| Formula | Symmetry | Case | Functional | Remark | Result | measured |
|---|---|---|---|---|---|---|
| monoclinic Br2 Sn1 | C2/m, no. 12 | +1.5% uniaxial strain along [100], other dimensions held | HSE06 | - | calculated band gap 2.54 eV | unstrained Br2 Sn1 (Pnma): band gap 3.5 eV (single crystal, 300 K, optical absorption) |
| tetragonal Cu1 Ga1 Te4 Zn2 | I-42m, no. 121 | +1.6% biaxial strain in the (100) plane | Hartree-Fock | - | lowest optical phonon at the zone centre (negative if imaginary) 59.06 cm⁻¹ | - |
| tetragonal La1 Mg3 Sc2 | P4/mmm, no. 123 | - | LDA (VWN) | - | density of states within about 0.2 eV of the Fermi level 1.153 states/eV per atom | - |
| monoclinic Hf1 Ni2 Si8 Ti1 | P2/m, no. 10 | - | r2SCAN | - | volume 15.0 Å³/atom | - |
| monoclinic Sc1 Sn2 Y1 | Pm, no. 6 | - | MS-B86bl | - | density of states within about 0.4 eV of the Fermi level 0.567 states/eV per atom | - |
| monoclinic As4 Br3 Cl1 Se4 | Cm, no. 8 | on the lattice of Sb4Se4Br3Cl | PET-MAD-S 1.6+D3(BJ) (machine-learned potential) | - | lowest optical phonon at the zone centre (negative if imaginary) -69.11 cm⁻¹ | - |
| hexagonal Mo1 P1 | P-6m2, no. 187 | - | r2SCAN | - | lattice constant a 3.236 Å; lattice constant c 3.180 Å; density 7.309 g/cm³; mean distance to the nearest neighbour 2.453 Å; mean distance from P to its 6 nearest neighbours 2.453 Å | a = 3.23, c = 3.2 Å (WC type), density 7.34 g/cm³ (hexagonal, 298 K) |
| cubic Sb1 Sn1 V6 | Pm-3, no. 200 | - | r2SCAN | - | density of states within about 0.2 eV of the Fermi level 1.022 states/eV per atom | - |
| tetragonal perovskite PbTiO3 | - | -1% biaxial strain in the (110) plane | r2SCAN | - | strain normal to the (110) plane 0.482 % | - |
| orthorhombic Ba1 Cu1 Sc1 Te3 | Cmcm, no. 63 | - | PBEsol | - | bulk modulus 44 GPa | - |
| MgIn2GeN4 | I-42m | - | PBEsol | - | volume 13.6 Å³/atom | - |
| cubic Ag1 Pd1 Rh1 Zn1 | F-43m, no. 216 | - | r2SCAN | - | lowest optical phonon at the zone centre (negative if imaginary) 143.2 cm⁻¹ | - |
| orthorhombic Cd2 Mg1 Se5 Zn2 | Imm2, no. 44 | - | r2SCAN | - | hole mass (harmonic mean over directions) 0.336 m_e | - |
| tetragonal Al1 Bi2 Ga1 | I-42d, no. 122 | - | PET-MAD-S 1.6 (machine-learned potential) | - | shear modulus (Hill average) 23.48 GPa; Young's modulus (Hill average) 59.73 GPa; elastic constant C11 64.30 GPa; elastic constant C12 33.62 GPa; elastic constant C13 33.34 GPa; elastic constant C33 63.57 GPa | - |
| Sr5Se3STe | Cm | - | BEEF-vdW | - | volume 32.6 Å³/atom | - |
| cubic Al1 Fe1 O2 Sr6 | Fm-3m, no. 225 | - | r2SCAN | doubtful: the run may have ended in a false, metastable or unconverged electronic or spin state | lowest optical phonon at the zone centre (negative if imaginary) -105.3 cm⁻¹ | - |
| Y3Pd2Zn | P4/mmm | - | HSE06 | - | formation energy -0.82 eV/atom | - |
| monoclinic Ba2 Ga4 S1 Se3 Te4 | Pm, no. 6 | - | r2SCAN | doubtful: two programs disagree under PBEsol | mean distance from S to its 2 nearest neighbours 2.312 Å | - |
| Mo6AlSn | Pm-3 | - | PET-OMAD-S (machine-learned potential) | - | volume 15.6 Å³/atom | - |
| tetragonal Nb1 O5 V1 | P4/nmm, no. 129 | - | BEEF-vdW | - | volume 15.1 Å³/atom | - |
| tetragonal Si2 Ta2 Ti1 | P4/mbm, no. 127 | - | PBEsol | - | bulk modulus 205 GPa | - |
| orthorhombic As2 B3 In1 Sb2 | Amm2, no. 38 | -3% biaxial strain in the (001) plane | MACE-MPA-0 (machine-learned potential) | - | volume 19.0 Å³/atom | - |
| HfV2PtS8 | C2/m | on the lattice of HfSn2PtS8 | LDA | - | density of states within about 0.4 eV of the Fermi level 0.605 states/eV per atom; spin polarisation near the Fermi level 65.47 %; largest spin moment on one atom 1.178 μB | - |
| cubic Au1 In1 Y1 Zn1 | F-43m, no. 216 | - | WC | - | density of states within about 0.2 eV of the Fermi level 0.327 states/eV per atom; mean Fermi velocity 9.363 10⁵ m/s | - |